First-principles data

2H-molybdenum diselenide was studied in BLYP (remark: it relaxed far from the starting structure; of the electrons alone, at long wavelengths), where its RI equals 2.72 and its optical birefringence equals 1.82. Experimentally, MoSe2 (P63/mmc) has a refractive index of 4.83 (2H, at 750 nm, Kramers-Kronig reflectivity) and a size of the birefringence of 1.44 (layered, uniaxial, at 1550 nm, optically negative, spectroscopic ellipsometry). orthorhombic palladium diselenide (Pbca, no. 61) was studied in PBEsol, where its calculated band gap equals 0.00 eV. In the lab, it shows a band gap of 0.5 eV (layered pentagonal, optical transmission and reflection).